Computed values

| Crystal | Space group | Method | V/N [Å3/atom] | measured |
|---|---|---|---|---|
| ZnGa2GeN4 | I-42m | r²SCANh | 11.3 | - |
| Fe3Ni20B6 | Fm-3m | r2SCAN meta-GGA | 9.6 | - |
| double perovskite strontium yttrium tantalate | - | HSE06 hybrid DFT | 14.0 | volume = 14.04 Å³/atom (293 K, diffraction) |
| ScPtCu2 | Pmmn | r2SCAN meta-GGA | 14.6 | - |